When CaGeO3 perovskite (Pnma) is calculated with BLYP, the enthalpy of formation is -2.2 eV/atom. As measured, CaGeO3 (P-1) has a formation enthalpy of -1280 kJ/mol (298 K, thermochemical tables).
We ran revPBE+D3 on Cs₂HgSn₃Se₈ (P2₁2₁2₁) and found that its enthalpy of formation is -0.6 eV/atom.
When copper(I) chromite (R3̄m) is calculated with r2SCAN+rVV10, the calculated bandgap is 1.9 eV. Experimentally, it has a band gap of 3.2 eV.
When bismuth tetrathiophosphate (Ibca) is calculated with r2SCAN0, the enthalpy of formation is -0.4 eV/atom.
When B20 iron monogermanide is calculated with PBE+D3, the spin moment per Fe atom is 1.12 μ_B. When it is measured, the ordered moment is 1 μB (for Fe).
We ran RPBE on columbite cobalt(II) niobate and found that its enthalpy of formation is -2.1 eV/atom.
We ran HSE on KBH4 (P42/nmc) and found that its calculated bandgap is 7.4 eV.
We ran HSE on zincblende cadmium(II) telluride and found that its rigidity modulus μ of the isotropic aggregate is 15.1 GPa, its E (polycrystalline average) is 40.1 GPa, its polycrystalline Poisson's ratio ν is 0.327, its single-crystal elastic constant C11 is 51.0 GPa, its single-crystal elastic constant C12 is 32.6 GPa and its single-crystal elastic constant C13 is 32.6 GPa. When it is measured, the shear modulus is 13.9 GPa (polycrystal), the Young's modulus is 37 GPa (zincblende), the Poisson's ratio is 0.4, the C11 is 56.2 GPa (zinc blende, 77 K) and the C12 is 36.8 GPa (cubic, single crystal).
We ran MS2 on cobalt monophosphide (Pnma) and found that its rigidity modulus μ of the isotropic aggregate is 117 GPa, its E (polycrystalline average) is 291 GPa, its polycrystalline Poisson's ratio ν is 0.245, its single-crystal elastic constant C11 is 360 GPa, its single-crystal elastic constant C12 is 122 GPa and its single-crystal elastic constant C13 is 104 GPa.
We ran HSEsol on GdIn₃ (Pm3̄m) and found that its a-axis length is 4.588 Å. Experimentally, GdIn3 (Pm-3m) has a = 4.606 Å (powder, 297 K, X-ray diffraction).
When m-lanthanum orthoniobate is calculated with r2SCAN0, the static dielectric constant is 23. As measured, LaNbO4 (C2/c) has a static permittivity of 19.3 (microwave dielectric ceramic).
We ran SCAN on marcasite-type OsP2 (Pnnm) and found that its enthalpy of formation is -0.6 eV/atom. Experimentally, it has a formation enthalpy of -31.5 kcal/mol (298 K).